First-principles data

We ran PBEsol on HgZn3Mg2O6 (#5) and found that its mh* (harmonic average over directions) is 1.051 m₀ and its Γ-point frequency of the computational cell's topmost phonon branch is 524.2 1/cm. When RbNaNb2O6 (Pm) is calculated with SG4, the long-wavelength index of refraction (isotropic average) is 2.309. When InAl5As3P3 (P3m1) (-2% biaxial strain in the (0001) plane) is calculated with HSE06 (remark: without LO-TO splitting), the highest phonon wavenumber at q = 0 (without LO–TO splitting) is 477 1/cm. When CoDySi3 (#107) is calculated with PBEsol, the formation energy from the elements is -0.77 eV/atom. We ran HISS on CuNaK2F6 (#225) (remark: without LO-TO splitting) and found that its highest phonon wavenumber at q = 0 (without LO–TO splitting) is 555 1/cm. When tetragonal barium peroxide (#139) (-0.75% axial strain in the [110] direction) is calculated with PBEsol (remark: without LO-TO splitting), the highest phonon wavenumber at q = 0 (without LO–TO splitting) is 919 1/cm. In the lab, unstrained BaO2 (I4/mmm) shows a highest zone-centre phonon of 843 cm⁻¹ (powder, Raman). When CuCNS (P63mc) is calculated with WC, the formation energy from the elements is 0.17 eV/atom. When SnAuNi (#139) is calculated with r2SCAN, the formation energy from the elements is -0.07 eV/atom. When Cu4Ni (#87) ((001) biaxial strain, ε = +1.2%) is calculated with AM05, the mean atomic volume is 11.2 A^3/atom. When MnC2N2SeS (Cm) is calculated with vdW-DF2 (remark: not the ground state), the formation energy from the elements is -0.07 eV/atom. We ran r2SCAN on SnAg2Au3 (#155) (keeping the Au3In2Sn lattice) and found that its bulk resistivity × MFP, c direction is 15.45 10⁻¹⁶ Ω m². When Pb4SiGe3 (#156) is calculated with PET-OMAD-S (machine-learned potential) (remark: without LO-TO splitting), the highest phonon wavenumber at q = 0 (without LO–TO splitting) is 321 1/cm. We ran revTPSS on PbMgSSe (#123) (keeping the MgCdSSe lattice) and found that its computed band-gap energy is 0.00 eV. When L12 AgCu3 (#221) is calculated with EAM (force field), the compression modulus is 107 GPa. We ran AM05 on ZnHgSe2 (#160) and found that its mean atomic volume is 25.9 A^3/atom. When Au2RhSc (#123) (+1.5% axial strain in the [110] direction) is calculated with PBEsol, the mean atomic volume is 16.2 A^3/atom. When AuCs5I4 (#139) is calculated with HISS, the computed band-gap energy is 3.41 eV. We ran r2SCAN on GeSi7 (#25) (+3% axial strain in the [001] direction) and found that its elastic strain energy is 7.543 meV per atom and its longitudinal stress in uniaxial tension (+) or compression (−) is 4.054 GPa. When ZnK2MgF6 (#225) is calculated with HSE06 (remark: doubtful), the mh* (harmonic average over directions) is 4.418 m₀. When H2Sb2ZrO6 (#164) is calculated with r2SCAN+D3(BJ), the lowest zone-centre optic mode frequency (negative when imaginary) is -97.24 1/cm. We ran PBEsol on Al6PAs2Sb3 (#156) and found that its mh* (harmonic average over directions) is 0.245 m₀, its shear modulus (VRH average) is 33.67 GPa, its E_VRH is 85.62 GPa, its elastic constant C11 is 112.2 GPa and its elastic constant C12 is 38.77 GPa. When HfZn (P4/nmm) is calculated with MACE-MPA-0 (machine-learned potential), the mean atomic volume is 18.4 A^3/atom. We ran r2SCAN+rVV10 on h-BN (P63/mmc) (+4.5% shear strain between [11-20] and [1-100]) and found that its elastic strain energy is 20.25 meV per atom and its shear component of the stress tensor is 16.32 GPa. We ran PET-OMat-S (machine-learned potential) on VZr2HfN4 (#10) and found that its lowest zone-centre optic mode frequency (negative when imaginary) is -52.70 1/cm.